Crystal; Symmetry; Method; Volume [Å³ per atom]; experiment
Rb2Si4O9; P63/m, No. 176; DFT (r2SCAN); 13; -
ordered TlBr0.25Cl0.75; Im-3m, No. 229; r2SCAN+rVV10; 28; -
CuAl2PS2; I-4m2; DFT (r2SCAN); 19; -
Ni8Cu3Ga4Sn2Ge2; Pm, No. 6; DFT (r2SCAN); 14; -
Li6TiW(O2)8; C2/m, No. 12; DFT (r2SCAN); 9; -
RhSn4; P3121; DFT (r2SCAN); 23; -
costibite CoSbS; Pmn21, No. 31; DFT (r2SCAN); 17; volume = 17.15 Å³/atom (diffraction)
CsCu8; P-3m1, No. 164; r2SCAN+rVV10; 21; -
AgAlTe2; P-4m2, No. 115; r2SCAN+rVV10; 30; AgAlTe2 (I-42d): volume = 29.31 Å³/atom (diffraction)
CaZr4O4; P2/m, No. 10; DFT (r2SCAN); 17; -
Ba8Zn4TaW3O24; Pm-3m, No. 221; DFT (r2SCAN); 13; -
HfTa2B2C2; P-6m2, No. 187; DFT (r2SCAN); 11; -
Cu2BeSiTe4; I-42m, No. 121; r2SCAN+rVV10; 25; -
Ga2SbSe; P-3m1; r2SCAN+D4; 27; -
SrSi2S5; R-3c, No. 167; DFT (r2SCAN); 24; -
NiMn2TiO6; R-3, No. 148; r2SCAN+U; 10; -
Rb8Zn11GeS16; C2, No. 5; DFT (r2SCAN); 24; -
Hf15MoC16; P63/mmc, No. 194; DFT (r2SCAN); 12; -
Ca5MgMn11BeP12; P1; DFT (r2SCAN); 19; -
Ba3SrGa2Sb2O12; Pn-3m, No. 224; DFT (r2SCAN); 13; -
Ca2VO3; P-3m1; hybrid DFT (HSE06); 12; -
Sn3WSe5; Pc, No. 7; HSE06+D3; 24; -
Hf2TiSnO8; P2, No. 3; r2SCAN+rVV10; 12; -
Li11Ti24N36; Cmm2, No. 35; DFT (r2SCAN); 9; -
TiCoAs; P-62m, No. 189; DFT (r2SCAN); 13; -
W42Tc6Si11; Pm; DFT (r2SCAN); 15; -
reidite (ZrSiO4); -; hybrid DFT (HSE06); 10; volume = 10.09 Å³/atom (diffraction)
Hf7Ni8Sn4Sb4; I-4m2, No. 119; r2SCAN+rVV10; 19; -
RaCoAl4; Pmma, No. 51; DFT (r2SCAN); 21; -
SrO2; P3121, No. 152; DFT (r2SCAN); 14; SrO2 (I4/mmm): volume = 13.76 Å³/atom (diffraction)
InGaO3; Pna21, No. 33; DFT (r2SCAN); 12; InGaO3 (P63/mmc): volume = 11.42 Å³/atom (diffraction)
Mn5AlB6; P21/m; DFT (r2SCAN); 8; -